DFT results

When Ti8TaZrHf2 in C2/m, monoclinic is calculated with PBEsol, the volume is 18.0 A^3/atom.

We ran MACE-MPA-0 (machine-learned potential) on Ge in R-3m (remark: doubtful) and found that its volume is 19.9 A^3/atom. In experiments on Ge (Fd-3m), the volume is 22.63 Å³/atom (298 K, diffraction).